DFT results

Crystal; Symmetry; System; observed; Method; Remark; Mean atomic volume [A^3/atom]
rubidium calcium hafnium selenide (Rb2CaHfSe4); No. 12; +3.6% strain applied along the [100] axis; -; DFT-PBE; -; 30.4
B2Nb2O7S; No. 8; -2% biaxial strain parallel to (010); -; PET-OMat-S (machine-learned potential); -; 10.2
O8SiSn3; No. 12; -; -; DFT-PBE; -; 11.3
α-quartz SiO2; P3221; +1% biaxial strain in the (0001) plane; unstrained SiO2 (P3221): volume = 12.56 Å³/atom (298 K, diffraction); WC; -; 13.2
KLiAu2S2; Amm2; -0.8% biaxial strain in the (001) plane; -; r2SCAN+D3(BJ)-ATM; -; 23.8
CuNiF4; Cmmm; -; -; DFT-PBE; doubtful; 11.7
marcasite-type ruthenium diantimonide; -; -1% biaxial strain parallel to (001); unstrained RuSb2 (Pnnm): volume = 21.05 Å³/atom (diffraction); rev-vdW-DF2; -; 22.1
AsGaInN; No. 156; -; -; DFT-PBE; -; 19.8